1. InSbTe3 (R3m), sheet, 2 layers: revPBE+D3(BJ) (remark: doubtful) electron affinity 4.97 eV
2. chalcopyrite silver selenogallate (I-42d), Pb-for-Ga substitution (Pb_Ga), 12.5% Pb: r2SCAN theoretical largest spacing between adjacent energy levels near the Fermi level 0.474 eV, theoretical ε(lowest unoccupied) − ε(highest occupied) 0.000 eV [observed: undoped AgGaSe2 (I-42d): band gap = 1.8 eV]
3. Cd2 Te3 Zn1 (P3m1): PBE average volume per atom 34.1 Å³/atom
4. cadmium monoxide, film, in (001) orientation,, about 7 Å thick, with Cu for the outermost Cd: PBEsol avg. NN distance rNN 2.121 angstrom, thickness d from the bottommost to the topmost atom 4.353 angstrom, distance from a substituent to the closest unsubstituted atom of the slab 2.066 angstrom
5. Ag1 Co1 (P-6m2), (11-20) slab, 6.7 Å film: PBEsol avg. NN distance rNN 2.438 angstrom, slab thickness d between the centres of the outermost atoms 5.688 angstrom, minimum atomic pair distance r_min 2.197 angstrom
6. cubic ReO3 (Pm-3m), Ta substituting for Re, 1 in 8: PBE (remark: doubtful: the k-mesh, or the interpolation on it, may be too coarse) near-Fermi-level density of states (DOS, window half-width ≈ 0.4 eV) 0.237 states/eV per atom
7. Ni1 Pt1 (R-3m), (11-20) slab, 5.4 Å film: PBEsol avg. NN distance rNN 2.493 angstrom, slab thickness d between the centres of the outermost atoms 3.951 angstrom, minimum atomic pair distance r_min 2.461 angstrom
8. Ag3 Au1 (P6₃/mmc), (0001) slab, 4.7 Å film: MACE-MPA-0 (machine-learned potential) E_surf 0.67 J/m2
9. Al1 Li1 Ni4 Se8 (I-4m2), neutral Se vacancy defect (v_Se) (next to 1 Al and 3 Ni), 28-atom cell, from the pure elements: AM05 (remark: doubtful: it includes the strain energy of another functional's geometry) formation energy E_f 1.70 eV
10. Al4P3As (Pm), neutral As vacancy (site 1 of 2), 32-atom cell, from the pure elements: MACE-MPA-0 (machine-learned potential) formation energy E_f 3.29 eV
11. Al3 In1 O6 (R3): PBE effective mass of electrons 0.35 m₀
12. O4 Si1 Sn1 (I4₁md): PBE average volume per atom 10.4 Å³/atom
13. Ge7 Si1 (P3m1), neutral Ge vacancy defect (v_Ge) (site 4 of 7), 32-atom cell, Si-rich: PET-MAD-S 1.6 (machine-learned potential) formation energy E_f 2.60 eV
14. EuMg2Bi2 (P-3m1): PBEsol net spin moment 1.40 μB/atom [observed: saturation moment per atom = 1.36 μB (trigonal CaAl2Si2-type, single crystal, 2 K, SQUID magnetometry)]
15. Cu2 Zn1 (I4/mmm), (100) slab, 5.3 Å film: PBE work function Φ 4.32 eV
16. wurtzite aluminium antimonide, (11-20) slab, 6.6 Å film: PBE E_surf 0.51 J/m2
17. δ′-NbN (P63/mmc), (10-10) surface, 5.2 Å film: PBE near-Fermi-level density of states (DOS, window half-width ≈ 0.2 eV) 0.774 states/eV per atom
18. AISe (P4/nmm), (100) slab, 3.9 Å film: WC work function Φ 4.32 eV
19. Ge1 Mn8 Ru4 Si3 (P-43m): vdW-DF (remark: doubtful: it includes the strain energy of another functional's geometry) energy of mixing ΔE_mix (reference states: Mn₂RuSi and Mn₂RuGe, both in space group F-43m) 2.099 meV per atom
20. Mg1 O4 Zn3 (Pm): LDA theoretical E_gap 1.51 eV [observed: Mg0.25Zn0.75O (alloy, wurtzite, P63mc): band gap = 3.8 eV (film, 300 K, optical absorption)]
21. Mg1 O5 Zn4 (Cm): PBEsol unit-cell parameter a 10.69 angstrom, unit-cell edge length b 3.234 angstrom, length of lattice vector c 7.889 angstrom, density ρ 5.129 g/cm^3, avg. NN distance rNN 1.969 angstrom, conventional unit-cell parameter β 119.7 deg
22. Al1 As1 Ga1 N1 (P3m1), (11-20) slab, 3.6 Å film: PBE E_vac − E_VBM 5.33 eV
23. molybdomenite (lead(II) selenite), (001) slab, 12.8 Å film: r2SCAN E_vac − E_VBM 5.95 eV
24. Mo1 N2 Ti1 (P-6m2), (11-20) slab, 5.2 Å film: r2SCAN work function Φ 3.14 eV
25. rock-salt InN (Fm-3m): PBE ω_max(Γ) of the simulation cell 457.3 1/cm
26. Mo1 S3 Se1 W1 (Cm): LDA direction-averaged hole mass mh (harmonic mean) 0.771 m₀
27. Al1 Co2 Cu1 (C2/c): MACE-MPA-0 (machine-learned potential) G_VRH 58.77 GPa, E_VRH 156.8 GPa, Poisson's ratio (Voigt–Reuss–Hill average) 0.334, polycrystalline longitudinal sound velocity 5.631 km/s, shear sound speed (polycrystalline) 2.813 km/s, ΘD (elastic) 414.5 K
28. Ga1 In1 Se2 (R3m), two-dimensional (2D) nanosheet, 1 layer: r2SCAN (remark: doubtful) E_vac − E_VBM 6.36 eV
29. Nb1 P2 Ta1 (P-6m2), (11-20) slab, 8.2 Å film: PET-OMAD-S (machine-learned potential) E_surf 2.50 J/m2
30. Ir3Ge7-type trimolybdenum heptaantimonide, Sn-for-Sb substitution (Sn_Sb) (7-fold site), 1 in 28: TPSS (remark: doubtful) near-Fermi-level density of states (DOS, window half-width ≈ 0.4 eV) 0.739 states/eV per atom
31. Ga2 N5 Sc2 Y1 (I-4m2): PET-OMAD-S (machine-learned potential) heat of formation -1.19 eV/atom
32. NbSe2 (P63/mmc), sheet, 2 layers: r²SCAN+rVV10 work function Φ 5.78 eV [observed: NbSe2 (P63/mmc): work function = 5.9 eV]